{"compound": "CuIn5Te8", "space_group": "P-42m, tetragonal", "method": "hybrid DFT (HSE06)", "calculated energy gap [eV]": 1.1, "experiment": "CuIn5Te8 (alloy, I-42m): band gap = 0.94 eV (UV-vis absorption)"}
{"compound": "MgIn3", "space_group": "Pm-3m, cubic", "method": "DFT (r2SCAN)", "calculated energy gap [eV]": 0.0}